[LDA+SOC] 4H-NbSe2 [P-6m2], sheet, 4-layer-thick film: WF = 5.86 eV; vs lab value: NbSe2 (P63/mmc): work function = 5.9 eV
[PBE] B3 AlP, neutral native Al interstitial, in the aluminum-rich limit, using a cell of 54 atoms: defect formation enthalpy ΔHf = 3.73 eV
[PET-OMat-S (machine-learned potential)] MnCoAs(100) surface [Pmm2], 12.4 Å slab: surface energy σ = 1.13 J/m²
[HSE06] Mo2SSe3 [P3m1]: theoretical widest DOS gap near the Fermi level EF = 1.264 eV, theoretical E_gap (HOMO-LUMO) = 1.264 eV